First-principles data

Q: What does PBEsol give for cubic Ag2GeIn (No. 225) (using the Ni2InGe cell parameters)?
A: The mean nearest-neighbor separation is 2.615 Å and the average nearest-neighbor distance at the 8-coordinate Ag site is 2.615 Å.

Task: estimate the PBE+U result for Eu5Cl2Br8 (P4/n).
Answer: net magnetization 2.3 μB/atom

Q: What does LDA give for a sheet of PbSe (+0.5% uniaxial strain in its plane, at right angles to a shortest lattice vector)?
A: The ionisation energy is 4.6 eV.

Task: estimate the PBEsol result for trigonal N3ScY2 (No. 164).
Answer: E_form -1.9 eV atom⁻¹

Experiment gives Fe (Fm-3m) a volume of 11.58 Å³/atom (diffraction).
Task: estimate the r2SCAN result for cubic Fe (No. 225) (remark: doubtful).
Answer: mean atomic volume 10 A^3/atom

Task: estimate the LDA result for monoclinic PtSe4Sn (No. 13) (-1.6% uniaxial strain parallel to [010]) (remark: doubtful: the gap is so narrow that the bands may be crossed or inverted).
Answer: theoretical VBM–CBM gap 0.1 eV

Task: estimate the PBE+U result for SrGd2Nb2O9 (Cmc21).
Answer: mean atomic volume 14 A^3/atom

Task: estimate the rigid-ion Morse (force field) result for cubic GeO4Ti (No. 216) (3 GPa).
Answer: lowest optical phonon frequency at Γ (imaginary shown as negative) -46.29 cm^-1

Measurements on GaSb (F-43m) find a band gap of 0.81 eV (zincblende, 4 K).
Task: estimate the PBE0 result for cubic GaSb.
Answer: theoretical smallest direct gap 1.380 eV

Task: estimate the RPBE result for Ruddlesden-Popper Sr2ZrO4 (I4/mmm) (+0.8% biaxial strain in the (001) plane).
Answer: hole effective mass m_h* harmonically averaged over directions 1.567 m₀, strain energy 1.134 meV/atom and mean in-plane stress σ_∥ (positive = tensile) 1.641 GPa

Task: estimate the PBE+D3(BJ) result for monoclinic Se4TiZr (No. 10).
Answer: density of states within about 0.2 eV of the Fermi energy 0.214 states/eV per atom

Task: estimate the LDA result for AuCuSn2 (P3m1).
Answer: theoretical VBM–CBM gap 0.0 eV

Task: estimate the PBE result for cubic AgF6KSi (No. 216) (remark: without LO-TO splitting).
Answer: highest-frequency Γ mode without LO–TO splitting 667 cm^-1

Task: estimate the LDA result for Li6PAs (P4/mmm).
Answer: density of states within about 0.2 eV of the Fermi energy 0.445 states/eV per atom

Task: estimate the r2SCAN result for rhombohedral C5HfNb2Ta2 (No. 166) (biaxially strained by -4.5% in the (0001) plane).
Answer: theoretical VBM–CBM gap 0.0 eV

Q: What does PET-OMAD-S+D3(BJ) (machine-learned potential) give for orthorhombic As2Ga5P3 (No. 44)?
A: The θ_D from the mean sound velocity is 361.0 K.

Task: estimate the MACE-MPA-0 (machine-learned potential) result for cubic Au3Bi (No. 225).
Answer: lowest optical phonon frequency at Γ (imaginary shown as negative) 58.64 cm^-1

Q: What does r2SCAN give for cubic B6Th (No. 221) (biaxially strained by -1.6% in the (001) plane)?
A: The lowest optical phonon frequency at Γ (imaginary shown as negative) is 187.5 cm^-1.

Q: What does r2SCAN give for Al6N5P (Cm) (-1% biaxial strain in the (001) plane) (remark: doubtful)?
A: The hole effective mass m_h* harmonically averaged over directions is 0.398 m₀.

Task: estimate the HSE06 result for trigonal Ca2HN (No. 164) (using the Ca2NF cell parameters).
Answer: theoretical VBM–CBM gap 2.6 eV

Task: estimate the PBE+U result for rhombohedral CrLi5Ni4O10 (No. 166).
Answer: mean atomic volume 9 A^3/atom

Q: What does MACE-MPA-0 (machine-learned potential) give for trigonal C6Si5Ta (No. 156)?
A: The lowest optical phonon frequency at Γ (imaginary shown as negative) is 76.25 cm^-1.

As measured, unstrained HgTe (F-43m) has a volume of 33.50 Å³/atom (diffraction).
Q: What does PET-OMAD-S+D3(BJ) (machine-learned potential) give for HgTe (P3221) (-0.75% uniaxial strain along [1-100])?
A: The mean atomic volume is 28 A^3/atom.

Q: What does PBEsol give for tetragonal Hf2O9Sr3Zr (No. 123) (biaxially strained by +1.5% in the (001) plane)?
A: The mean atomic volume is 14 A^3/atom.

Q: What does PBE give for GeSiO4 (P2)?
A: The E_form is -2.2 eV atom⁻¹.

Q: What does LDA give for hexagonal Ca2Ge (No. 194) (4 GPa)?
A: The density of states within about 0.2 eV of the Fermi energy is 0.087 states/eV per atom.

Task: estimate the GFN1-xTB (tight binding) result for SC16 AsGa (No. 205) (biaxially strained by -1.5% in the (111) plane).
Answer: strain energy 3.688 meV/atom and mean in-plane stress σ_∥ (positive = tensile) -1.792 GPa

Q: What does PBE give for rhombohedral Fe2LaO6Sb (No. 155) (remark: doubtful: it includes the strain energy of another functional's geometry)?
A: The E_form is -1.8 eV atom⁻¹.

Task: estimate the LAK result for Pd5InAs (P4/mmm) (+3% biaxial strain in the (001) plane).
Answer: density of states within about 0.2 eV of the Fermi energy 0.205 states/eV per atom

Measurements on ITl (Pm-3m) find a volume of 36.99 Å³/atom (diffraction).
Q: What does PBEsol give for cubic ITl (No. 225)?
A: The mean atomic volume is 41 A^3/atom.

Task: estimate the PET-MAD-S 1.6 (machine-learned potential) result for tetragonal GeLi4O10SiTi2 (No. 115) (biaxially strained by +1.2% in the (001) plane).
Answer: mean atomic volume 10 A^3/atom

Q: What does PBEsol give for rhombohedral GeNi4Si3 (No. 146)?
A: The density of states within about 0.2 eV of the Fermi energy is 0.357 states/eV per atom.